* Ge3Si in R3m, -1% biaxial strain in the (10-10) plane: Tersoff (force field) energy difference ΔE with respect to the unstrained lattice 2.476 meV atom⁻¹, average in-plane stress (σxx + σyy)/2 (tensile > 0) -1.857 GPa
* cubic perovskite RbMgF3: PBEsol (remark: doubtful) direction-averaged hole mass mh (harmonic mean) 2.465 m₀
* orthorhombic EuPt4C in No. 62: PBE+U lattice parameter a 6.181 Å, lattice parameter b 5.543 Å, unit cell dimension c 11.81 Å
* orthorhombic PdPt2Ni in No. 47, uniaxial [010] strain of -3.6%: LDA (remark: doubtful) energy difference ΔE with respect to the unstrained lattice 6.671 meV atom⁻¹, uniaxial stress (tension positive) -3.891 GPa
* tetragonal CdSnO2 in No. 99: HSE06 calculated energy band gap 0.8 eV
* GeBiSb3S7 in P3m1: HSE06@PBE calculated energy band gap 0.9 eV
* antifluorite K2Se: r2SCAN (remark: doubtful) direction-averaged hole mass mh (harmonic mean) 8.336 m₀
* sudburyite (PdSb), (10-10)-plane biaxial strain: +1.5%: MACE-MPA-0 (machine-learned potential) atomic volume 21 Å3/atom; vs experiment: unstrained PdSb (P63/mmc): volume = 20.10 Å³/atom (diffraction)
* rhombohedral MgBe4Au3 in No. 146: MACE-MPA-0 (machine-learned potential) formation enthalpy -0.1 eV atom⁻¹
* monoclinic SnGe2Si3N8 in No. 5, (001)-plane biaxial strain: +2%: WC calculated energy band gap 2.1 eV
* tetragonal KLaHf2S6 in No. 123: HSE06 calculated energy band gap 1.1 eV
* monoclinic Ti4GeSi7 in No. 5: rev-vdW-DF2 mean density of states in a window of roughly ±0.4 eV centred on EF 0.347 states/eV per atom
* HfSSe, atomically thin sheet: PBEsol electron affinity 5.1 eV
* In2AlGaAs4 in P3m1: PBEsol atomic volume 25 Å3/atom
* monoclinic Ag3Cu5O4 in No. 8: CHGNet 0.3.0+D3(BJ) (machine-learned potential) atomic volume 14 Å3/atom
* cubic LiTaO3 in No. 221: PBE lowest ω_opt(Γ) (< 0 if imaginary) -225.3 cm-1, mean electronic dielectric constant ε∞ 5.242, mean long-wavelength refractive index 2.289, birefringence Δn (ne − no) 0.000; vs experiment: LiTaO3 (R3c): electronic permittivity = 4.75 (single crystal, at 500 nm, along c, square of index near 500 nm, not long-wavelength limit), refractive index = 2.175 (single crystal, at 589 nm), size of the birefringence = 0.006 (single crystal, at 589 nm)
* hexagonal NbFe6Pb6 in No. 191: PBEsol net magnetization 1.1 Bohr magnetons per atom
* orthorhombic CsLiGe2 in No. 44: PBE (remark: doubtful: it includes the strain energy of another functional's geometry) formation enthalpy 0.1 eV atom⁻¹
* monoclinic Sc2GeSiO7 in No. 8: PBEsol0 calculated Eg^dir 7.188 eV
* W3MoO12 in P4/mmm, -3% uniaxial strain along [001]: PBEsol energy difference ΔE with respect to the unstrained lattice 27.33 meV atom⁻¹, uniaxial stress (tension positive) -21.84 GPa
* orthorhombic Hf3ZrTiN5 in No. 44, (001)-plane biaxial strain: +1.5%: r2SCAN lattice parameter a 3.218 Å, lattice parameter b 4.553 Å, unit cell dimension c 15.71 Å, calculated density 10.74 g/cm3, mean nearest-neighbour distance 2.230 Å, distance from zirconium to the closest atom in its first coordination shell 2.255 Å
* MgCd3S2Se2 in P3m1: LDA formation enthalpy -0.8 eV atom⁻¹
* Ag3Cu3Al2 in R-3m: r2SCAN mean density of states in a window of roughly ±0.2 eV centred on EF 0.254 states/eV per atom
* Ga3NO3 in P63/m, +1% biaxial strain in the (0001) plane: GFN1-xTB (tight binding) atomic volume 14 Å3/atom
* tetragonal Ba3HfSn2O9 in No. 123, uniaxial [110] strain of +1%: PET-MAD-S 1.6 (machine-learned potential) energy difference ΔE with respect to the unstrained lattice 1.135 meV atom⁻¹, uniaxial stress (tension positive) 2.483 GPa
* AgCu4 in C2/m, -1% biaxial strain in the (100) plane: LDA mean density of states in a window of roughly ±0.2 eV centred on EF 0.289 states/eV per atom
* monoclinic InAl3O6 in No. 8: PW91 (remark: doubtful: it includes the strain energy of another functional's geometry) formation enthalpy -2.7 eV atom⁻¹
* cubic MnRh2O4 in No. 227: PBE (remark: doubtful) direction-averaged hole mass mh (harmonic mean) 2.029 m₀
* rock-salt PbTe, uniaxial [001] strain of +1%: PW91 calculated Eg^dir 0.786 eV; vs experiment: unstrained PbTe (rocksalt, Fm-3m): smallest direct gap = 0.32 eV (300 K)
* monoclinic CoFe2CrO6 in No. 12: PBE+U lattice parameter a 9.432 Å, lattice parameter b 5.314 Å, unit cell dimension c 9.582 Å, β angle of the conventional unit cell 118.0 degrees
* α2-Ti3Ga, +1.5% axial strain along [11-20] at fixed cross-section: PET-MAD-S 1.6+D3(BJ) (machine-learned potential) energy difference ΔE with respect to the unstrained lattice 2.044 meV atom⁻¹, uniaxial stress (tension positive) 2.745 GPa
* tetragonal Sr2CaHf2O7 in No. 107, at p = 1.5 GPa: PBE (V − V0)/V0 -1.049 %